DFT results

rev-vdW-DF2 predicts that WMoSTe<sub>3</sub> (space group #156) (with +2.4% equibiaxial strain parallel to (0001) in the ordered crystal's frame) has a cell length a of 3.523 Å and a length of lattice vector c of 13.45 Å. r2SCAN+rVV10 gives neutral antisite Sc on the In sublattice (Sc<sub>In</sub>) (site 2 of 2) in Sc<sub>4</sub>In<sub>3</sub>N<sub>7</sub> (space group #12) (relative to the pure elements, supercell of 28 atoms) (remark: doubtful: it includes the strain energy of another functional's geometry) an energy of formation of -4.52 eV. SevenNet-l3i5 (machine-learned potential) predicts that a neutral lattice vacancy (v<sub>Pd</sub>) in Pd (palladium) (relative to the pure elements, supercell of 27 atoms) has an energy of formation of 1.00 eV. As measured, Pd (fcc, Fm-3m) has a vacancy formation energy of 1.85 eV. PET-MAD-S 1.6 (machine-learned potential) predicts that SrSi2-type barium disilicide has an aggregate compressional wave velocity V<sub>P</sub> of 4.758 km/s, a shear sound speed (polycrystalline) of 2.764 km/s and a Debye temperature (elastic) of 310.9 K. Measurements on BaSi2 (Pnma) find a longitudinal speed of sound of 4.1 km/s (measured sound velocity) and a Debye temperature of 260 K. PET-OMAD-S (machine-learned potential) predicts that the zinc-blende Si<sub>0.5</sub>Ge<sub>0.5</sub> (110) surface (space group #216) (5.9 Å slab, dangling bonds saturated with H) has an excess energy per unit surface area vs. the bulk and free H<sub>2</sub> molecules of 0.223 J/m². EAM (force field) predicts that Ta<sub>2</sub>WMo<sub>2</sub> (space group #69) has a frequency of the lowest Γ-point optical mode (negative values denote imaginary frequencies) of 66.16 cm-1. GGA-PBEsol gives NbC (niobium carbide) (space group #216) a cell length a of 4.798 Å. GGA-PBE gives a Cd-on-Cu substitution (Cd<sub>Cu</sub>) in cuprite (cuprous oxide) (1 in every 16 substituted) (remark: doubtful) a net spin magnetisation per cell of 0.238 μ_B and a largest local magnetic moment (spin contribution) of 0.026 μ_B.